How well do first-principles methods describe C9H9Cl2NO (P-1)?

### Volume
| source | value | notes |
|---|---|---|
| r2SCAN+rVV10 | 10.74 Å³/atom | calculated |
| expt. | 12.08 Å³/atom | 293 K, diffraction |